Simulation summary

When MoGeAs in C2/m, no. 12 (temperature: 300) is calculated with DFT-HSE06 (remark: without scattering by electrons; metallic, and in good metals electrons carry most of the heat; the lattice part leaves out scattering by electrons, so may be too high), the lattice thermal conductivity along the most conductive direction at room temperature from the Boltzmann transport equation with HSE06 is 19.19 W/(m K), the isotopically pure mean κL at room temperature (HSE06, BTE) is 19.37 W/(m K), the HSE06 lattice thermal conductivity in the a direction at room temperature from the phonon BTE is 19.18 W/(m K), the phononic thermal conductivity κph parallel to the crystallographic b axis at room temperature from the BTE at the HSE06 level is 19.03 W/(m K) and the BTE-predicted c-direction phonon thermal conductivity κph at room temperature in HSE06 is 15.66 W/(m K).
We ran DFT-HSE06 on InGa4N5 in I-4, no. 82 (temperature: 300) and found that its lattice thermal conductivity along the most conductive direction at room temperature from the Boltzmann transport equation with HSE06 is 84.61 W/(m K), its isotopically pure mean κL at room temperature (HSE06, BTE) is 93.88 W/(m K), its proportion of heat-carrying phonon scattering due to 4-phonon interactions at room temperature (Peierls-Boltzmann equation, HSE06 hybrid functional) is 3.7 %, its Λ50 at room temperature (phonon BTE, HSE06) is 321.9 nm, its HSE06 lattice thermal conductivity in the a direction at room temperature from the phonon BTE is 84.61 W/(m K) and its phononic thermal conductivity κph parallel to the crystallographic b axis at room temperature from the BTE at the HSE06 level is 84.61 W/(m K). Measurements on InGa4N5 (alloy, P63mc) find a thermal conductivity of 4.7 W/(m K) (film, doped, 125 nm, along c, 295 K, time-domain thermoreflectance).
We ran DFT-HSE06 on Cs2Te3 in Cmc2_1, no. 36 (temperature: 300) and found that its lattice thermal conductivity along the most conductive direction at room temperature from the Boltzmann transport equation with HSE06 is 0.30 W/(m K), its isotopically pure mean κL at room temperature (HSE06, BTE) is 0.26 W/(m K), its proportion of heat-carrying phonon scattering due to 4-phonon interactions at room temperature (Peierls-Boltzmann equation, HSE06 hybrid functional) is 16.3 %, its Λ50 at room temperature (phonon BTE, HSE06) is 7.3 nm, its HSE06 lattice thermal conductivity in the a direction at room temperature from the phonon BTE is 0.30 W/(m K) and its phononic thermal conductivity κph parallel to the crystallographic b axis at room temperature from the BTE at the HSE06 level is 0.24 W/(m K).
When Sr3WO6 in P21/c (temperature: 300) is calculated with DFT-HSE06, the lattice thermal conductivity along the most conductive direction at room temperature from the Boltzmann transport equation with HSE06 is 1.79 W/(m K), the isotopically pure mean κL at room temperature (HSE06, BTE) is 1.66 W/(m K), the proportion of heat-carrying phonon scattering due to 4-phonon interactions at room temperature (Peierls-Boltzmann equation, HSE06 hybrid functional) is 19.0 %, the Λ50 at room temperature (phonon BTE, HSE06) is 11.7 nm, the HSE06 lattice thermal conductivity in the a direction at room temperature from the phonon BTE is 1.59 W/(m K) and the phononic thermal conductivity κph parallel to the crystallographic b axis at room temperature from the BTE at the HSE06 level is 1.62 W/(m K).
When Mg3Zn5O8 in P3m1 (temperature: 300) is calculated with DFT-HSE06, the lattice thermal conductivity along the most conductive direction at room temperature from the Boltzmann transport equation with HSE06 is 40.40 W/(m K), the isotopically pure mean κL at room temperature (HSE06, BTE) is 35.13 W/(m K), the proportion of heat-carrying phonon scattering due to 4-phonon interactions at room temperature (Peierls-Boltzmann equation, HSE06 hybrid functional) is 6.3 %, the Λ50 at room temperature (phonon BTE, HSE06) is 74.4 nm, the HSE06 lattice thermal conductivity in the a direction at room temperature from the phonon BTE is 40.40 W/(m K) and the phononic thermal conductivity κph parallel to the crystallographic b axis at room temperature from the BTE at the HSE06 level is 40.40 W/(m K).
We ran DFT-HSE06 on Zn4SeS3 in P-43m, no. 215 (temperature: 300) and found that its lattice thermal conductivity along the most conductive direction at room temperature from the Boltzmann transport equation with HSE06 is 20.21 W/(m K), its isotopically pure mean κL at room temperature (HSE06, BTE) is 21.37 W/(m K), its proportion of heat-carrying phonon scattering due to 4-phonon interactions at room temperature (Peierls-Boltzmann equation, HSE06 hybrid functional) is 13.1 %, its Λ50 at room temperature (phonon BTE, HSE06) is 248.1 nm, its HSE06 lattice thermal conductivity in the a direction at room temperature from the phonon BTE is 20.21 W/(m K) and its phononic thermal conductivity κph parallel to the crystallographic b axis at room temperature from the BTE at the HSE06 level is 20.21 W/(m K).
When TlCuF6 in R-3, no. 148 (temperature: 300) is calculated with DFT-HSE06 (remark: without scattering by spins), the lattice thermal conductivity along the most conductive direction at room temperature from the Boltzmann transport equation with HSE06 is 5.52 W/(m K), the isotopically pure mean κL at room temperature (HSE06, BTE) is 4.34 W/(m K), the HSE06 lattice thermal conductivity in the a direction at room temperature from the phonon BTE is 3.75 W/(m K), the phononic thermal conductivity κph parallel to the crystallographic b axis at room temperature from the BTE at the HSE06 level is 3.75 W/(m K) and the BTE-predicted c-direction phonon thermal conductivity κph at room temperature in HSE06 is 5.52 W/(m K).
We ran DFT-HSE06 on Mg2BN2Br in P-6m2, no. 187 (temperature: 300) and found that its lattice thermal conductivity along the most conductive direction at room temperature from the Boltzmann transport equation with HSE06 is 10.12 W/(m K), its isotopically pure mean κL at room temperature (HSE06, BTE) is 8.74 W/(m K), its proportion of heat-carrying phonon scattering due to 4-phonon interactions at room temperature (Peierls-Boltzmann equation, HSE06 hybrid functional) is 17.5 %, its Λ50 at room temperature (phonon BTE, HSE06) is 9.8 nm, its HSE06 lattice thermal conductivity in the a direction at room temperature from the phonon BTE is 10.12 W/(m K) and its phononic thermal conductivity κph parallel to the crystallographic b axis at room temperature from the BTE at the HSE06 level is 10.12 W/(m K).
When CuPtO2 in Pmna, no. 53 (temperature: 300) is calculated with DFT-HSE06 (remark: without scattering by spins), the lattice thermal conductivity along the most conductive direction at room temperature from the Boltzmann transport equation with HSE06 is 71.77 W/(m K), the isotopically pure mean κL at room temperature (HSE06, BTE) is 68.10 W/(m K), the HSE06 lattice thermal conductivity in the a direction at room temperature from the phonon BTE is 71.77 W/(m K), the phononic thermal conductivity κph parallel to the crystallographic b axis at room temperature from the BTE at the HSE06 level is 56.39 W/(m K) and the BTE-predicted c-direction phonon thermal conductivity κph at room temperature in HSE06 is 71.02 W/(m K).
When AlVO4 in P-1, no. 2 is calculated with DFT-HSE06, the lattice thermal conductivity along the most conductive direction at room temperature from the Boltzmann transport equation with HSE06 is 9.70 W/(m K).
We ran DFT-HSE06 on CaZr(AsO4)2 in I-4m2, no. 119 and found that its lattice thermal conductivity along the most conductive direction at room temperature from the Boltzmann transport equation with HSE06 is 10.89 W/(m K).
We ran DFT-HSE06 on ZnMnS2 in P-4m2, no. 115 (temperature: 300) (remark: without scattering by spins) and found that its lattice thermal conductivity along the most conductive direction at room temperature from the Boltzmann transport equation with HSE06 is 24.59 W/(m K), its isotopically pure mean κL at room temperature (HSE06, BTE) is 25.42 W/(m K), its HSE06 lattice thermal conductivity in the a direction at room temperature from the phonon BTE is 24.59 W/(m K), its phononic thermal conductivity κph parallel to the crystallographic b axis at room temperature from the BTE at the HSE06 level is 24.59 W/(m K) and its BTE-predicted c-direction phonon thermal conductivity κph at room temperature in HSE06 is 24.02 W/(m K).
We ran DFT-HSE06 on TlBaLaSc2Se2S4 in P-1, no. 2 and found that its lattice thermal conductivity along the most conductive direction at room temperature from the Boltzmann transport equation with HSE06 is 1.05 W/(m K).
We ran DFT-HSE06 on Cu3PdO4 in Cmmm, no. 65 (temperature: 300) (remark: without scattering by spins) and found that its lattice thermal conductivity along the most conductive direction at room temperature from the Boltzmann transport equation with HSE06 is 86.87 W/(m K), its isotopically pure mean κL at room temperature (HSE06, BTE) is 69.06 W/(m K), its HSE06 lattice thermal conductivity in the a direction at room temperature from the phonon BTE is 86.87 W/(m K), its phononic thermal conductivity κph parallel to the crystallographic b axis at room temperature from the BTE at the HSE06 level is 61.52 W/(m K) and its BTE-predicted c-direction phonon thermal conductivity κph at room temperature in HSE06 is 49.18 W/(m K).
When La3BiThO4Te in P4/nmm, no. 129 (temperature: 300) is calculated with DFT-HSE06, the lattice thermal conductivity along the most conductive direction at room temperature from the Boltzmann transport equation with HSE06 is 7.39 W/(m K), the isotopically pure mean κL at room temperature (HSE06, BTE) is 5.61 W/(m K), the proportion of heat-carrying phonon scattering due to 4-phonon interactions at room temperature (Peierls-Boltzmann equation, HSE06 hybrid functional) is 8.6 %, the Λ50 at room temperature (phonon BTE, HSE06) is 19.3 nm, the HSE06 lattice thermal conductivity in the a direction at room temperature from the phonon BTE is 7.39 W/(m K) and the phononic thermal conductivity κph parallel to the crystallographic b axis at room temperature from the BTE at the HSE06 level is 7.39 W/(m K).
We ran DFT-HSE06 on Ga2GeO5 in C2/m (temperature: 300) and found that its lattice thermal conductivity along the most conductive direction at room temperature from the Boltzmann transport equation with HSE06 is 23.86 W/(m K), its isotopically pure mean κL at room temperature (HSE06, BTE) is 13.97 W/(m K), its proportion of heat-carrying phonon scattering due to 4-phonon interactions at room temperature (Peierls-Boltzmann equation, HSE06 hybrid functional) is 4.3 %, its Λ50 at room temperature (phonon BTE, HSE06) is 54.9 nm, its HSE06 lattice thermal conductivity in the a direction at room temperature from the phonon BTE is 6.44 W/(m K) and its phononic thermal conductivity κph parallel to the crystallographic b axis at room temperature from the BTE at the HSE06 level is 23.86 W/(m K).